Calculated properties

Within r2SCAN, the (010) surface of MoRu3Ni2 in Amm2 (8.0 Å film) is found to have a calculated band gap of 0.00 eV.

Within PBEsol, the (10-10) surface of IrNi in R-3m (6.1 Å film) is found to have a calculated band gap of 0.00 eV.

A slab model of the (110) surface of In2 Mg1 Sc3 (about 8 Å thick, with Tl for the outermost In) was studied in LDA, where its calculated band gap equals 0.00 eV.

Within HSE06, Ge1 Zr1 in Cmcm, orthorhombic is found to have a calculated band gap of 0.00 eV. Experimentally, Ge1 Zr1 (Pnma) has a band gap of 0 eV (metallic, no gap).

A (112̄0)-oriented surface of Al1 La2 O6 Ru1 in R3̄, rhombohedral (11.1 Å film) was studied in PBEsol, where its calculated band gap equals 0.00 eV.

Within HSE06, the (001) surface of WIr2Al8 in Immm (5.5 Å film) is found to have a calculated band gap of 0.00 eV.

B1 Co1 Ni2 in Cmcm, orthorhombic was studied in HSE06, where its calculated band gap equals 0.00 eV.

Within HSE06, a (111)-oriented surface of Mn3 Pt1 in Pm3̄m, cubic (4.1 Å film) is found to have a calculated band gap of 0.00 eV. Experimentally, bulk Mn3 Pt1 (cubic L1_2, Pm-3m) has a band gap of 0 eV (metallic, no gap).

A (100)-oriented surface of Ag4 Al1 in I4/m, tetragonal (9.5 Å film) was studied in r2SCAN, where its calculated band gap equals 0.00 eV.

Within HSEsol, the (11-20) surface of In2AlNAs2 in P3m1 (3.9 Å film) is found to have a calculated band gap of 2.43 eV.

Within HSE06, Al1 Cu1 Pt1 Ti1 in F4̄3m, cubic is found to have a calculated band gap of 0.00 eV.

Within r2SCAN, a (010)-oriented surface of Co1 Ni3 Si4 in Pmc2₁, orthorhombic (11.3 Å film) is found to have a calculated band gap of 0.00 eV.

Within LC-ωPBE, Al1 Ga1 Ge1 Mg1 N4 in Ima2, orthorhombic is found to have a calculated band gap of 7.48 eV.

A (112̄0)-oriented surface of La2 Rh1 Se1 in R3̄m, rhombohedral (8.2 Å film) was studied in PBEsol, where its calculated band gap equals 0.00 eV.

Within HSE06, a (112̄0)-oriented surface of Cu1 Ga1 Mn1 in P6̄m2, hexagonal (10.2 Å film) is found to have a calculated band gap of 0.00 eV.

Within PBEsol, Al2In4PAs5 in P1 is found to have a calculated band gap of 0.54 eV.

Within PBEsol, a (110) film of Ti2NbSb (about 10 Å thick (on the ordered crystal's own axes), with P for the outermost Sb) is found to have a calculated band gap of 0.00 eV.

A (101̄1)-oriented surface of Cr6 Ta7 in R3̄m, rhombohedral (4.2 Å film) was studied in HSE06, where its calculated band gap equals 0.00 eV.

Li8 S1 Te3 in Pm3̄m, cubic was studied in PBEsol, where its calculated band gap equals 2.24 eV.

Ag2 Ge1 Mg1 S4 in I4̄, tetragonal was studied in HISS, where its calculated band gap equals 2.98 eV.

Co1 Pd1 Pt2 Se6 in R3̄, rhombohedral was studied in r2SCAN, where its calculated band gap equals 0.00 eV.

Within HSE06, a (010)-oriented surface of Ge1 Si1 Sn1 in Imma, orthorhombic (8.4 Å film, hydrogen-capped) is found to have a calculated band gap of 0.80 eV.

A (001)-oriented surface of Ag4 Cu3 in C2/m, monoclinic (15.1 Å film) was studied in HSE06, where its calculated band gap equals 0.00 eV.

B4 C4 Li1 Na3 in P6̄m2, hexagonal was studied in evGW@r2SCAN, where its calculated band gap equals 0.71 eV.